When CeIrGe₃ (I4mm) is calculated with PBEsol+SOC, the density of states within about 0.2 eV of the Fermi energy is 1.694 states/eV per atom, the largest atomic spin magnetic moment is 0.386 Bohr magnetons and the max. abs. orbital moment on a single atom is 0.465 Bohr magnetons. In experiments on CeIrGe3 (I4mm), the ordered moment is 0.62 μB (for Ce, 1.5 K, powder neutron diffraction).
We ran PBEsol on Li2VF6 (P-31m) and found that its net magnetization is 0.11 μ_B/atom.
When Sc₃Sn (Pm3̄m) is calculated with SevenNet-0 (machine-learned potential), the volume per atom is 23.0 Å³ per atom.
We ran PBEsol on Fe₃Co₄Si (P4/mmm) and found that its net magnetization is 1.72 μ_B/atom.